TiTa4NbC6 in P3m1
functional: PET-OMat-S (machine-learned potential)
formation energy from the elements: -0.68 eV atom⁻¹

Co₃Fe₄Mn in Pm, under uniaxial strain of -1.5% in the [001] direction, other dimensions fixed
functional: LDA
net spin moment: 2.02 Bohr magnetons per atom

RhCo3Ni4Al8 in P4/mmm, +1.5% shear strain between [110] and [001]
functional: GGA-PBE
DOS near EF (about ±0.4 eV): 0.506 states/eV per atom

MoSi₄Ti₂Zr in Pmm2
functional: r²SCAN
volume per atom: 15.7 Å^3/atom

Ge₃Sb₂Se₃Te₃ in C2/m, (001)-plane biaxial strain: +1.6%
functional: LDA
DOS near EF (about ±0.4 eV): 0.304 states/eV per atom
strain-induced change in total energy: 4.563 meV/atom
average in-plane stress (tensile positive): 1.672 GPa

ordered In₀.₄Ga₀.₆P in R3m
functional: GGA-PBE
volume per atom: 23.1 Å^3/atom

AlBa₂O₆Ta in P4/mmm
functional: GGA-PBE
lowest zone-centre optic mode frequency (negative when imaginary): 97.93 cm-1
mean high-frequency relative permittivity: 4.902
orientationally averaged refractive index in the long-wavelength limit: 2.214

Al₆TaTi in Cmmm, (001)-plane biaxial strain: +3%
functional: PET-MAD-S 1.6 (machine-learned potential)
volume per atom: 16.4 Å^3/atom

MgO₃Sn₂, 2D sheet, +1% uniaxial strain along the shortest lattice vector
functional: HSE06@PBE
ionization energy: 5.55 eV

AgCsP₂S₆ in Imm2
functional: GGA-PBE
calculated band gap: 0.91 eV

CdPSe₃ in R-3, (0001)-plane biaxial strain: +1%
functional: LDA
calculated smallest direct gap: 1.175 eV

CuAu-ordered In₀.₅Ga₀.₅Sb in P-4m2, +1% uniaxial strain parallel to [110]
functional: PET-OMat-S (machine-learned potential)
volume per atom: 33.3 Å^3/atom

AlAs₂In₂P in Imm2, +4.5% shear deformation between [010] and [001]
functional: r²SCAN
electron effective mass m*: 0.08 m_0

GeSi7 in P-4m2, -2% biaxial strain in the (001) plane
functional: revPBE
calculated smallest direct gap: 0.805 eV

CoO₆Rb₂Te₂ in C2/m
functional: r²SCAN
net spin moment: 0.00 Bohr magnetons per atom

AsKMn in P4/nmm
functional: GGA-PBEsol
net spin moment: 0.00 Bohr magnetons per atom

GeO₆Te₂ in P2₁/c, +3% uniaxial strain parallel to [001]
functional: GGA-PBEsol
longest center-to-vertex distance in the Ge coordination polyhedron: 1.907 Å
avg. transverse strain εT: -0.963 %

Sn3SiC4 in P-43m
functional: LDA
formation energy from the elements: 0.58 eV atom⁻¹

FeMnNi₆ in Fm-3m
functional: LDA
DOS near EF (about ±0.2 eV): 0.888 states/eV per atom
spin polarisation in the vicinity of the Fermi level: -20.96 %
max. atomic spin moment ms: 2.914 Bohr magnetons

ZrMoTe4 in P-6m2, +1.5% biaxial strain in the (0001) plane
functional: rev-vdW-DF2
a-axis lattice constant: 3.768 Å
c: 13.84 Å
density: 6.807 g/cm³
avg. NN distance rNN: 2.838 Å
minimum distance from Mo to its nearest neighbors: 2.784 Å
longest center-to-vertex distance in the Mo coordination polyhedron: 2.784 Å

HfNiSi₄Ti₂ in Pm, P = 20 GPa
functional: GGA-PBE
density of states at the Fermi energy: 0.438 states/eV per atom

ordered Mg₀.₅Zn₀.₅O in Cm
functional: r2SCAN+D4
remark: doubtful: it includes the strain energy of another functional's geometry
formation energy from the elements: -2.33 eV atom⁻¹

AgCo in P6₃/mmc, fixed CoPd cell
functional: GGA-PBEsol
avg. NN distance rNN: 2.599 Å
average nearest-neighbor distance at the 12-coordinate Ag site: 2.623 Å

GeSb2Se4, sheet, +0.75% biaxial strain in its plane
functional: LDA
remark: doubtful
vacuum work function: 5.78 eV

FeMnNi₂ in I-4m2, +1.5% uniaxial strain parallel to [100]
functional: PET-OMat-S (machine-learned potential)
remark: not the ground state
volume per atom: 11.1 Å^3/atom

LaO₃Ti in P-3m1
functional: GGA-PBE
volume per atom: 13.4 Å^3/atom
expt.: LaO3Ti (Pm-3m): volume = 12.05 Å³/atom (diffraction)

GeO₆Si₂ in C2
functional: GGA-PBEsol
remark: doubtful
hole effective mass mh* harmonically averaged over directions: 3.299 m_0

Ni₂SrTiZn in Amm2, (001)-plane biaxial strain: +2%
functional: rSCAN
DOS near EF (about ±0.2 eV): 0.845 states/eV per atom

GeHfO₆SnZr in R3m
functional: HSE06@PBE
calculated smallest direct gap: 4.387 eV

1T-HfSe₂
functional: r²SCAN
remark: doubtful: it includes the strain energy of another functional's geometry
formation energy from the elements: -1.55 eV atom⁻¹

layered hexagonal NSc
functional: LDA
bulk modulus K: 183 GPa
expt.: NSc (Fm-3m): bulk modulus = 221 GPa (powder, synchrotron XRD in a diamond anvil cell to 53.9 GPa)

ZrOS in P-4m2
functional: GGA-PBEsol
remark: doubtful: the cell is unstable against strain in DFT
elastic modulus C11: 93.60 GPa
elastic modulus C12: 89.63 GPa
elastic modulus C13: 39.32 GPa
elastic modulus C33: 27.83 GPa
elastic modulus C44: -18.62 GPa